Simulation summary

Within DFT (r2SCAN), WCo<sub>2</sub>Ag (P4/mmm) is found to have a formation energy of 0.65 eV per atom.
Experiment gives InI (Cmcm) a formation enthalpy of -116 kJ/mol (orthorhombic). InI (Cmcm) was studied in DFT (PBE), where its formation energy equals -0.58 eV per atom.
In the lab, LuH2 (Fm-3m) shows a resistivity of 9.3 μΩ cm (cubic fluorite, 295 K, four-probe resistivity). fluorite-type LuH<sub>2</sub> was studied in DFT (PBEsol), where its phonon-limited resistivity at 300 K equals 11.8 μΩ cm.
TiHfCN (P3m1) was studied in DFT (PBEsol), where its formation energy equals -1.23 eV per atom.
Within PET-MAD-S 1.6 (machine-learned potential), MgGeN<sub>2</sub> (P3m1) is found to have a shear modulus (Hill average) of 83.70 GPa, a Young's modulus (Hill average) of 208.6 GPa, an elastic constant C11 of 261.7 GPa, an elastic constant C12 of 90.21 GPa, an elastic constant C13 of 54.27 GPa and an elastic constant C33 of 311.1 GPa.
Measurements on unstrained Ta (Im-3m) find a density of 16.654 g/cm³ (given as specific gravity). Ta (Im-3m) (biaxially strained by +1.5% in the (001) plane) was studied in DFT (PBEsol), where its density equals 16.80 g/cm³, its mean distance to the nearest neighbour equals 2.854 Å, its shortest distance from Ta to its first shell of neighbours equals 2.854 Å, its longest distance from Ta to its first shell of neighbours equals 2.854 Å and its strain normal to the (001) plane equals -1.757 %.
Sc2Si (P63/mmc) was studied in vdW-DF-cx, where its density of states within about 0.2 eV of the Fermi level equals 1.263 states/eV per atom.
Within HSE06@PBE, Ca<sub>3</sub>PCl<sub>3</sub> (Pm-3m) (biaxially strained by +1.5% in the (001) plane) is found to have a computed band gap of 2.90 eV.
In experiments on Cs2TeCl6 (Fm-3m), the optical gap is 2.51 eV (powder, optical absorption edge). vacancy-ordered double perovskite Cs2TeCl6 (Fm-3m) was studied in LAK, where its computed band gap equals 2.97 eV.
Within DFT (PBEsol), Ba<sub>4</sub>TeSe<sub>3</sub> (Pm-3m) is found to have a formation energy of -1.97 eV per atom.
Within DFT (PBEsol), Al2AsSb (P-4m2) (+0.75% biaxial strain in the (001) plane) is found to have a lattice constant a of 4.215 Å, a lattice constant c of 5.873 Å, a density of 3.988 g/cm³, a mean distance to the nearest neighbour of 2.539 Å, a shortest distance from As to its first shell of neighbours of 2.507 Å and a longest distance from As to its first shell of neighbours of 2.507 Å.
Within rev-vdW-DF2, SrAg<sub>5</sub> (P6/mmm) is found to have a density of states within about 0.2 eV of the Fermi level of 0.411 states/eV per atom.
Within DFT (r2SCAN), Ni<sub>3</sub>Cu<sub>3</sub>Sn<sub>2</sub> (P-6m2) is found to have a density of states within about 0.2 eV of the Fermi level of 0.527 states/eV per atom, a shear modulus (Hill average) of 56.94 GPa, a Young's modulus (Hill average) of 152.3 GPa, an elastic constant C11 of 220.3 GPa, an elastic constant C12 of 119.2 GPa and an elastic constant C13 of 115.7 GPa.
In experiments on Ga2PAs (alloy, F-43m), the band gap is 2.0 eV (300 K). Within DFT (PBEsol), Ga<sub>2</sub>PAs (P3m1) is found to have a computed band gap of 0.82 eV.
In the lab, PtS (P42/mmc) shows a band gap of 0.64 eV (thermal gap). Within hybrid DFT (HSE06), PtS (P4<sub>2</sub>/mmc) is found to have a computed smallest direct gap of 1.802 eV.
Within PET-OMAD-S (machine-learned potential), NbAs<sub>2</sub> (C2/m) is found to have a shear modulus (Hill average) of 74.27 GPa, a Young's modulus (Hill average) of 185.6 GPa, a Poisson's ratio (Hill average) of 0.249, a longitudinal speed of sound in a polycrystal of 5.424 km/s, a transverse speed of sound in a polycrystal of 3.134 km/s and an elastic Debye temperature of 396.9 K.